| Compound | Symmetry | System | Theory | Remark | Result | lab value |
|---|---|---|---|---|---|---|
| Pb₃Ba | No. 166 | uniaxially strained by -2% along [0001] | PBE+D3(BJ) | - | volume 34 Å³ per atom | - |
| RhRu₂ | No. 15 | - | r2SCAN meta-GGA | - | lattice constant a 8.119 Å; lattice constant b 4.691 Å; lattice constant c 5.076 Å; density 12.42 g/cm³; mean distance to the nearest neighbour 2.647 Å; β of the conventional cell 122.4 ° | - |
| Zn₂SSe | No. 160 | - | r2SCAN meta-GGA | - | formation energy -0.9 eV per atom | - |
| V₂CdZnO₇ | No. 12 | ordered, space group C2, 67% unlike pairs | r2SCAN meta-GGA | doubtful: it includes the strain energy of another functional's geometry | formation energy -2.2 eV per atom | - |
| Al₄PAs₃ | No. 8 | - | GGA-PBEsol | doubtful | mean electron effective mass 0.34 electron masses | - |
| CdK₄P₂ | No. 166 | uniaxially strained by -1.6% along [112̄0] | r2SCAN meta-GGA | - | energy relative to the unstrained cell 0.762 meV/atom; uniaxial stress, positive in tension -0.426 GPa | - |
| Mo₃WHf₂N₆ | No. 156 | under uniaxial strain of +1.6% in the [0001] direction, other dimensions fixed | GGA-PBEsol | - | density of states within about 0.4 eV of the Fermi level 0.396 states/eV per atom; energy relative to the unstrained cell 5.994 meV/atom; uniaxial stress, positive in tension 11.57 GPa | - |
| wurtzite CdTe | No. 186 | - | PET-OMAD-S+D3(BJ) (machine-learned potential) | - | volume 33 Å³ per atom | CdTe (F-43m): volume = 34.01 Å³/atom (diffraction) |
| Sr2SnPbO6 | Pmm2 | - | r2SCAN meta-GGA | doubtful: it includes the strain energy of another functional's geometry | formation energy -2.2 eV per atom | - |
| Al₂PSb | No. 160 | 2 GPa | r2SCAN meta-GGA | - | change in volume -2.729 % | - |
| InAg₄Mg₃ | No. 166 | (0001) biaxial strain, ε = -0.5% | vdW-DF2 | - | density of states within about 0.2 eV of the Fermi level 0.279 states/eV per atom | - |
| perovskite ScGdO₃ | - | under uniaxial strain of +1.6% in the [010] direction, other dimensions fixed | GGA-PBEsol | - | net magnetic moment 1.4 μB per atom | - |
| Al₄P₂AsSb | No. 25 | uniaxially strained by -1.5% along [001] | SevenNet-0 (machine-learned potential) | - | energy relative to the unstrained cell 1.080 meV/atom; uniaxial stress, positive in tension -0.960 GPa | - |
| VKTe₂ | No. 160 | - | r2SCAN meta-GGA | - | net magnetic moment 0.5 μB per atom | - |
| Sc₃Ga₃In₂N₈ | No. 6 | - | PET-OMAD-S (machine-learned potential) | - | volume 13 Å³ per atom | - |
| W₃ReSe₄Te₄ | No. 156 | - | r2SCAN+rVV10 | - | density of states within about 0.4 eV of the Fermi level 0.167 states/eV per atom; spin polarisation near the Fermi level 59.62 % | - |